Within DFT-HSE06, the barium niobium oxide BaNb₂O₆ (Fd-3m) is found to have a computed band-gap energy of 4.55 eV. In the lab, BaNb2O6 (C2221) shows a band gap of 3.77 eV (powder, diffuse reflectance).
SrLaIrH6Te (P2/m) was studied in DFT-r2SCAN, where its computed band-gap energy equals 2.04 eV.
Within an optimally tuned hybrid with spin-orbit coupling, (C₃AsN₃BrF₇)(C₃AsN₃F₈)₃ (P1) is found to have a computed band-gap energy of 8.15 eV.
Be₄AlC₂N (P3m1) was studied in DFT-HSE06, where its computed band-gap energy equals 1.90 eV.